1. AlBIn₂N₄ (space group Cm): AM05 calculated band gap 0.7 eV
2. O₆RuSnSr₂ (space group I4/m), -0.8% uniaxial strain along [001]: GGA-PBE calculated band gap 0.0 eV
3. ordered Cd₀.₂₅Zn₀.₇₅O (space group Pm), +1.5% biaxial strain in the (001) plane: HSE calculated band gap 1.8 eV [lab value: Cd0.25Zn0.75O (alloy, P63mc): band gap 2.46 eV (film, near-band-edge luminescence)]
4. ordered In₀.₂₅Ga₀.₇₅N (space group P3m1), +1% biaxial strain in the (0001) plane: DFT-LDA calculated band gap 0.6 eV [lab value: In0.25Ga0.75N (alloy, P63mc): band gap 2.55 eV (film, 105 nm, 295 K, optical transmission)]
5. cubic caesium manganese fluoride (space group Pm3̄m): HSE (remark: not the ground state) calculated band gap 4.7 eV
6. ordered Sn₀.₁Ge₀.₁Si₀.₈ (space group R3m), +1.5% biaxial strain in the (0001) plane: GGA-PBEsol calculated band gap 0.0 eV
7. C₃Ge₂Si₅ (space group Imm2): r²SCAN calculated band gap 0.0 eV
8. AlAs₂In₂Sb (space group P3m1), -2.4% biaxial strain in the (0001) plane: HSE calculated band gap 0.0 eV
9. BaNb₂O₆Sr (space group P4/mmm), at 3 GPa: GGA-PBE calculated band gap 0.0 eV
10. AgF₆Na₅ (space group P2/m), +2.4% uniaxial strain along [100]: DFT-LDA calculated band gap 2.1 eV
11. Al₃CeNiPd (space group P6₃/mmc): GGA-PBE calculated band gap 0.0 eV
12. Hf₂O₈SiSn (space group I4̄m2), -1% biaxial strain in the (001) plane: PBE0@PBE calculated band gap 6.1 eV